Formula  Symmetry  Theory  Shear modulus G [GPa]  Young's modulus [GPa]  measured
Ca3Al2O6 (tricalcium aluminate)  R-3c, No. 167  DFT (r2SCAN)  51  133  Ca3Al2O6 (Pa-3): Young's modulus 145 GPa
Na3BiMg2O6  C2/m  r2SCAN+rVV10  72  175  -
manganese aluminum boride MAB phase  Cmmm, No. 65  DFT-PBEsol  168  409  shear modulus 102 GPa (with 9 to 12 vol% of impurity phases, at 300 K, by resonant ultrasound spectroscopy, on a polycrystal), Young's modulus 243 GPa (with 9 to 12 vol% of impurity phases, at 300 K, by resonant ultrasound spectroscopy, on a polycrystal)
V6GaC4  Cmcm  DFT (r2SCAN)  145  364  -
orthorhombic Cu2BaSe2  -  DFT (r2SCAN)  31  79  -
IrLiF6  R-3, No. 148  DFT (r2SCAN)  17  40  -
Hf3CS3  P21/m, No. 11  r2SCAN+rVV10  78  188  -
Cu2NdSi2  I4/mmm, No. 139  DFT (r2SCAN)  80  197  -
manganese titanate-II  -  r2SCAN+U  76  198  -
La3Ni2Ga3  Cmcm  DFT (r2SCAN)  17  46  -
Ga5Mn2  P4/mbm, No. 127  DFT (r2SCAN)  60  145  -
CoMn2  Cmcm, No. 63  DFT (r2SCAN)  83  202  -
C14 Ir2Mg  -  r2SCAN+rVV10  66  181  -
Ni8Co4Fe  I4/m, No. 87  DFT (r2SCAN)  106  273  -
Sr3GaWO7  I4mm  r2SCAN+U  70  179  -
CaBi2Se4  Pm  DFT (r2SCAN)  16  40  -
PbGeB2O6  R-3, No. 148  DFT (r2SCAN)  61  159  -
Sn6Se5  C2/m, No. 12  r2SCAN+rVV10  11  30  -
VHfBr6  R3, No. 146  r2SCAN+U  7  17  -
Tb5Ru2Te2  Cmce  DFT (r2SCAN)  23  63  -
W2Cu3O9  Pnma, No. 62  r2SCAN+U  30  75  -
ordered In0.5Al0.5Sb  P-4m2, No. 115  DFT (r2SCAN)  27  69  -
Cr2Mg3Si3O12  Ia-3d, No. 230  DFT (r2SCAN)  69  181  -
Al3ZnZr2  P63/mmc, No. 194  r2SCAN+rVV10  94  224  -
MgTh  P4/nmm, No. 129  DFT-PBEsol  30  74  -
FePtSbO6  P-31c  r2SCAN+U  94  243  -
olivine-type Ca2SiSe4  -  r2SCAN+rVV10  17  44  -
AgZn2GaS4  I-42m  DFT (r2SCAN)  28  75  -
Ba2PtGe3  Fmmm  DFT (r2SCAN)  35  86  -
Be2CaAs2  P-3m1, No. 164  DFT (r2SCAN)  55  132  -
InTm3N  Pm-3m, No. 221  r2SCAN+rVV10  80  192  -
Fe20Mn3B6  Fm-3m, No. 225  DFT (r2SCAN)  93  236  -